Computed values

Formula  Symmetry  Case  measured  Theory  E$_f$ [eV/atom]
thallium monoselenide (TlSe)  Fm-3m, #225  -  TlSe (tetragonal, I4/mcm): formation enthalpy -61.1 kJ/mol, or -0.317 eV/atom (298 K)  r2SCAN  -0.33
caesium telluride (Cs$_2$Te)  Pnma, #62  -  formation enthalpy -363 kJ/mol (at 298.15 K, by solution calorimetry)  HSE06+D3  -1.21
Hg$_3$O  P-1, #2  -  -  r2SCAN+rVV10  -0.18
barium aluminum niobate (Ba$_2$AlNbO$_6$)  P-3m1, #164  -  -  r2SCAN  -3.22
rubidium hexachloroantimonate(V) (RbSbCl$_6$)  C2/c, #15  -  -  r2SCAN+rVV10  -1.36
NaPtP  P-6m2  -  -  r2SCAN  -0.61
ZrSe2  Fd-3m  no spin  -  r2SCAN  -1.57
SrLaOs2N4  P4/mmm  -  -  r2SCAN  -0.72
Li2AlCl5  P-1  -  -  r2SCAN+rVV10  -1.98
PbYCuTe$_2$Se  Cmcm, #63  -  -  r2SCAN  -0.96
wurtzite cadmium telluride  -  -  CdTe (β, F-43m): formation enthalpy -100 kJ/mol  r2SCAN+rVV10  -0.51
LuY$_2$C$_6$  I4/mmm, #139  -  -  PBE  -0.19
Rb$_2$BeTiO$_4$  Cc, #9  -  -  r2SCAN+rVV10  -2.72
Zr2NiSi2  I4/mmm  -  -  r2SCAN  -0.26
CsScSn  P63/mmc  -  -  r2SCAN  -0.06
K$_2$LiAs  Cmcm, #63  -  -  r2SCAN+rVV10  -0.59
K2Lu2SnO6  Cmcm  -  -  r2SCAN  -2.70
Pd$_2$TeI$_2$  P-6m2, #187  -  -  PBE  -0.28
AgAl$_4$  P6$_3$/mmc, #194  -  -  r2SCAN+rVV10  -0.01
Tl$_2$Sb  I4/mcm, #140  -  -  r2SCAN  0.02
lithium hydrogen sulfide (LiHS)  P4/nmm, #129  -  LiHS (phase not stated): formation enthalpy -60.1 kcal/mol (298 K)  r2SCAN  -0.84
VCr2AlC2  P63/mmc  -  -  r2SCAN  -0.30
UTc$_3$C  Pm-3m, #221  -  -  PBEsol  -0.18
TiSeS  P-3m1  -  -  r2SCAN+rVV10  -1.41